Simulation summary

Q: What does HSE06 give for monoclinic Pb4Be2S3Se3 (#12)?
A: The calculated smallest direct gap is 1.565 eV and the hole mass (harmonic mean over directions) is 0.379 m_e.

Q: What does GFN1-xTB (tight binding) give for hexagonal close-packed Ir (biaxial ε∥ = +1.2%, (11-20) plane)?
A: The lowest optical phonon at the zone centre (negative if imaginary) is 47.81 cm⁻¹.

Q: What does LDA+SOC give for tetragonal intermetallic Hf4RhAu (#123)?
A: The density of states within about 0.2 eV of the Fermi level is 0.560 states/eV per atom.

Task: estimate the optB86b-vdW result for tetragonal FrCsAt2 (#123) (biaxial ε∥ = +0.8%, (001) plane).
Answer: volume 51.5 Å³ per atom

Task: estimate the OFR2 result for orthorhombic GaAlB2As4 (#38).
Answer: volume 18.0 Å³ per atom

Q: What does HSEsol give for cubic intermetallic ScAgCd2 (#225) (biaxial ε∥ = -0.8%, (111) plane)?
A: The density of states within about 0.2 eV of the Fermi level is 0.361 states/eV per atom, the mean Fermi velocity is 6.874 10⁵ m/s, the energy relative to the unstrained cell is 1.484 meV/atom and the mean in-plane stress, positive in tension is -1.616 GPa.

Task: estimate the PBEsol result for CuMoO4-III (P-1) (remark: not the ground state; doubtful: two programs disagree under PBEsol).
Answer: net magnetic moment 0.15 μB per atom

Task: estimate the r2SCAN result for hexagonal tantalum hafnium vanadium nitride (TaHfVN3) (#174).
Answer: volume 11.0 Å³ per atom

Task: estimate the r2SCAN+D3(BJ) result for trigonal KGeO6I (#149).
Answer: lowest optical phonon at the zone centre (negative if imaginary) 116.0 cm⁻¹, mean electronic relative permittivity 2.917, long-wavelength refractive index (mean over directions) 1.708 and birefringence (extraordinary less ordinary index) -0.248

Task: estimate the optB88-vdW result for 1T-SnSe2 (#164) (+2.25% strain along [1-100], no Poisson relaxation).
Answer: calculated band gap 0.49 eV
In the lab, unstrained SnSe2 (trigonal, P-3m1) shows a band gap of 0.97 eV (indirect).

Q: What does vdW-DF-C09 give for rhombohedral potassium gold fluoride (KAuF6) (#148)?
A: The elastic Debye temperature is 238.8 K.

Q: What does r2SCAN0 give for orthorhombic potassium platinum selenide (K2Pt3Se4) (#69)?
A: The calculated band gap is 2.64 eV.

Task: estimate the SOGGA result for rhombohedral cesium potassium zinc antimonide (Cs2K2ZnSb2) (#166).
Answer: volume 45.2 Å³ per atom

Task: estimate the r2SCAN result for hexagonal tantalum indium carbide (Ta2InC) (#194).
Answer: volume 15.5 Å³ per atom

Task: estimate the rev-vdW-DF2 result for orthorhombic tantalum zirconium titanium nitride (TaZr2TiN4) (#25).
Answer: density of states within about 0.2 eV of the Fermi level 0.377 states/eV per atom

Task: estimate the r2SCAN+D3(BJ) result for orthorhombic H5NF2 (#44) (remark: without LO-TO splitting).
Answer: highest zone-center phonon frequency 3408 cm⁻¹

Q: What does HSE06+D3(BJ) give for rhombohedral InGa3Te2Se2 (#160)?
A: The bulk modulus is 33 GPa.

Q: What does vdW-DF2 give for tetragonal barium sulfide (BaS2) (#140) (biaxial ε∥ = +0.5%, (001) plane)?
A: The volume is 29.8 Å³ per atom.
When unstrained BaS2 (C2/c) is measured, the volume is 29.04 Å³/atom (diffraction).

Q: What does PBEsol give for rhombohedral MgGa2As2O7 (#155)?
A: The bulk modulus is 67 GPa.

Task: estimate the DD-PBE0 result for rhombohedral rubidium potassium gold antimonide (RbK4AuSb2) (#166).
Answer: calculated smallest direct gap 1.896 eV

Q: What does PET-OMat-S (machine-learned potential) give for rhombohedral ordered MgS0.2Se0.8 (#160)?
A: The bulk modulus is 46 GPa.

Task: estimate the PBEsol result for rhombohedral mercury hafnium oxide (HgHfO3) (#167).
Answer: transverse speed of sound in a polycrystal 2.534 km/s and elastic Debye temperature 360.4 K

Task: estimate the r2SCAN+D3(BJ)-ATM+SOC result for RbCdIrI2Br2Cl2 (P1).
Answer: formation energy -1.12 eV per atom

Task: estimate the AM05 result for tetragonal intermetallic RhCu4 (#87).
Answer: formation energy 0.04 eV per atom

Task: estimate the RPA@r2SCAN result for monoclinic MgOF (#12).
Answer: formation energy -2.79 eV per atom

Task: estimate the r2SCAN+D3(BJ) result for W2MoS6 (Cm) (+2.4% biaxial strain in the (001) plane).
Answer: volume 18.7 Å³ per atom

Task: estimate the r2SCAN result for hexagonal intermetallic CuAgBi (#186).
Answer: volume 21.2 Å³ per atom

Q: What does PBEsol give for rhombohedral Al2B3N5 (#160) (biaxial ε∥ = -2.25%, (0001) plane) (remark: doubtful)?
A: The lattice thermal conductivity along the c axis at 300 K is 51.44 W/(m K).

Q: What does r2SCAN give for HfTiInN (P-3m1)?
A: The calculated band gap is 0.00 eV.

Q: What does r2SCAN give for monoclinic Ag2ZnSiS2Te2 (#5) (remark: without LO-TO splitting)?
A: The highest zone-center phonon frequency is 487 cm⁻¹.

Q: What does r2SCAN+SOC give for orthorhombic titanium molybdenum ruthenium nitride (TiMo2RuN2) (#44)?
A: The density of states within about 0.2 eV of the Fermi level is 0.465 states/eV per atom.

Q: What does optB88-vdW give for AlAsSiSe (P3m1)?
A: The lowest optical phonon at the zone centre (negative if imaginary) is 67.59 cm⁻¹.